{"formula": "Ca5Pb4Al", "sg": "P4/mmm", "case": "at 0.5 GPa", "xc": "r2SCAN+rVV10", "volume [Å³/atom]": 28.1}
{"formula": "Ca2PdCuP2", "sg": "P-6m2", "case": "(0001) biaxial strain, ε = -1%", "xc": "PET-OMAD-S (machine-learned potential)", "volume [Å³/atom]": 18.5}
{"formula": "RbAg2TlSe2", "sg": "P-3m1", "xc": "DFT-LDA", "volume [Å³/atom]": 25.3}
{"formula": "W3Pb", "sg": "Pm-3n", "xc": "EAM (force field)", "volume [Å³/atom]": 19.0}
{"formula": "MgHg5S2Te4", "sg": "P3m1", "case": "-1.2% biaxial strain in the (0001) plane", "xc": "TM", "volume [Å³/atom]": 31.0}
{"formula": "MgHf2Pt4Zn", "sg": "R-3m", "case": "uniaxially strained by +2.4% along [0001]", "xc": "MACE-MPA-0 (machine-learned potential)", "volume [Å³/atom]": 17.0}
{"formula": "anosovite-type Ta3N5", "case": "uniaxially strained by +1.5% along [100]", "xc": "DFT (PBEsol)", "volume [Å³/atom]": 12.8, "lab value": "unstrained Ta3N5 (Cmcm): volume = 12.82 Å³/atom (diffraction)"}
{"formula": "LuTaO4", "sg": "Cmc21", "xc": "r2SCAN meta-GGA", "volume [Å³/atom]": 13.1, "lab value": "LuTaO4 (P2/c): volume = 11.92 Å³/atom (diffraction)"}
{"formula": "Mg5Hg2Se7", "sg": "R3m", "xc": "DFT (PBEsol)", "volume [Å³/atom]": 27.0}
{"formula": "PdNiPtSi2", "sg": "Pmc2_1", "xc": "HSE06 hybrid DFT", "volume [Å³/atom]": 13.2}
{"formula": "MgZn2Se3", "sg": "P-3m1", "xc": "vdW-DF-cx", "volume [Å³/atom]": 19.7}
{"formula": "TiTe3", "sg": "P21/m", "case": "-1.5% uniaxial strain along [100]", "xc": "r2SCAN+D3(BJ)", "volume [Å³/atom]": 26.8}